First-principles data

body-centered cubic Mo; optB86b-vdW; V/N: 15.6 Å3/atom; vs experiment: volume = 15.57 Å³/atom (diffraction)